Computed values

PET-OMat-S (machine-learned potential) predicts that InAu (No. 123) (started as P4/mmm) has a C44 of 0.76 GPa, a Poisson's ratio νH in the Hill approximation of 0.471, an isotropic aggregate VP of 2.401 km/s, a S-wave velocity of the polycrystalline material of 0.559 km/s and an elastic-constant Debye temperature TD of 68.49 K.

PBE gives GaYN2 (P-6m2) a C44 of 83.30 GPa.

GFN1-xTB (tight binding) predicts that PdCo3Si4 (No. 146) has a C44 of 60.08 GPa, a Poisson's ratio νH in the Hill approximation of 0.348, an isotropic aggregate VP of 5.957 km/s, a S-wave velocity of the polycrystalline material of 2.876 km/s and an elastic-constant Debye temperature TD of 417.1 K.

MACE-MPA-0 (machine-learned potential) predicts that BiInAg5O6 (No. 149) has a C44 of 10.93 GPa.

PBEsol gives bcc W a C44 of 151.6 GPa. Experimentally, it has a C44 of 151.4 GPa (single crystal).

PET-MAD-S 1.6 (machine-learned potential) gives TlNaF4 (No. 166) a C44 of 29.42 GPa, a Poisson's ratio νH in the Hill approximation of 0.333, an isotropic aggregate VP of 3.938 km/s, a S-wave velocity of the polycrystalline material of 1.973 km/s and an elastic-constant Debye temperature TD of 277.1 K.

SevenNet-0 (machine-learned potential) gives BaKI2Br (No. 123) a C44 of 1.36 GPa and a Poisson's ratio νH in the Hill approximation of 0.400.

PBEsol gives fcc Al a C44 of 33.23 GPa. As measured, it has a C44 of 28.34 GPa (single crystal, 300 K).

PET-MAD-S 1.6 (machine-learned potential) predicts that ZnCaRb2F6 (No. 123) has a C44 of 25.72 GPa.

vdW-DF-C09 gives Ga2InSbAs2 (P3m1) a C44 of 23.84 GPa, a Poisson's ratio νH in the Hill approximation of 0.274, a Vickers hardness (empirical model) of 4.230 GPa, an isotropic aggregate VP of 4.106 km/s, a S-wave velocity of the polycrystalline material of 2.291 km/s and an elastic-constant Debye temperature TD of 252.3 K.

PBE predicts that face-centered cubic Pd has a C44 of 66.98 GPa. In experiments on it, the C44 is 71.2 GPa (0 K, adiabatic).

PET-MAD-S 1.6 (machine-learned potential) predicts that Al3PAsSb (P3m1) has a C44 of 33.37 GPa.